Simulation summary

crystal & space group & method & result & measured \\
\hline
Al1 Hf1 Mo1 Ti1 & P4mm, no. 99 & DFT (r2SCAN) & elastic constant (C11) 229 GPa; elastic constant (C12) 102 GPa; elastic constant (C13) 99.8 GPa; elastic constant (C33) 197 GPa; elastic constant (C44) 60.4 GPa; elastic constant (C66) 73.7 GPa & - \\
Mg8Pd2Au & Immm & DFT (r2SCAN) & resistivity times mean free path along worst axis 19.0 ×10⁻¹⁶ Ω m² & - \\
Ag2 Au5 & C2/c, no. 15 & DFT (r2SCAN) & plasma frequency 7.46 eV; rms Fermi velocity 11.9 ×10⁵ m/s; resistivity times mean free path 10.8 ×10⁻¹⁶ Ω m²; lowest plasma frequency 7.13 eV; highest plasma frequency 7.67 eV; resistivity times mean free path along best axis 10.3 ×10⁻¹⁶ Ω m² & - \\
H2 La2 S1 Te1 & P$\bar{3}$m1, no. 164 & hybrid DFT (HSE06) & theoretical least direct gap 2.50 eV; theoretical band gap with spin-orbit coupling 2.26 eV; theoretical least direct gap with spin-orbit coupling 2.26 eV & - \\
F6 Tl1 V1 Zn1 & Imma, no. 74 & r²SCAN+U & Neel temperature 1.9 K; mean field temperature 6.9 K; Curie Weiss temperature -6.9 K; magnon bandwidth 1.8 meV; fastest magnon speed 0.99 km/s; slowest magnon speed 0.20 km/s & - \\
Al1 Pd2 Zr1 & R$\bar{3}$m, no. 166 & DFT (r2SCAN) & formation energy -0.83 eV per atom & - \\
C3 N3 S2 Zr8 & P$\bar{3}$m1, no. 164 & DFT (r2SCAN) & resistivity times mean free path along worst axis 42.0 ×10⁻¹⁶ Ω m² & - \\
Cs1 I3 & Pnma, no. 62 & r²SCAN+rVV10 & volume 46.4 Å³ per atom & volume = 47.45 Å³/atom (diffraction) \\
ScRhIrZn & F-43m & DFT (r2SCAN) & unscreened plasma energy of free electrons 6.07 eV; lowest plasmon 13.99 eV; plasmonic quality −ε1/ε2 at 633 nm 0.16; sunlight absorbed by an opaque piece 41 %; daylight through a 10 nm film 27 %; mean interband ε2 from 800 to 2500 nm 20 & - \\
Cl6 K1 Re1 Tl1 & P$\bar{3}$1c, no. 163 & r²SCAN+rVV10 & magnetic moment 0.00 μB per atom & - \\
Mg4InBi & P4/mmm & DFT (r2SCAN) & bulk modulus 40 GPa & - \\
Ba2 Bi3 O2 Sr5 & I4/mmm, no. 139 & r²SCAN+rVV10 & states at the Fermi level 0.35 per eV per atom & - \\
K3Sc2HfTe6 & C2/m & r²SCAN+rVV10 & mean Bader charge (K) 0.77 e; mean Bader charge (Sc) 1.67 e; mean Bader charge (Hf) 1.83 e; mean Bader charge (Te) -1.25 e & - \\
AgCoSe2 & C2/m & DFT (r2SCAN) & interband ε2 (0.5 eV) 0.09; interband ε2 (0.75 eV) 0.31; interband ε2 (1 eV) 4.4; interband ε2 (1.25 eV) 9.7; interband ε2 (1.5 eV) 11; interband ε2 (2 eV) 15 & - \\
Co6 O24 P7 & P2$_1$/m, no. 11 & r²SCAN+U & magnetic moment 0.00 μB per atom & - \\
Br2 Ce1 Cl1 & Cmcm, no. 63 & r²SCAN+rVV10 & volume 29.2 Å³ per atom & - \\